DFT results

compound  space group  system  functional  calculated smallest direct gap [eV]  measured
WMoS₄  P6̄m2, #187  -  hybrid DFT (HSE06)  2.100  WMoS4 (alloy, P63/mmc): smallest direct gap 1.85 eV (photoluminescence)
Cd₂InGaO₅  P6₃/mmc, #194  +1.6% (101̄0) biaxial strain  GLLB-SC  1.612  -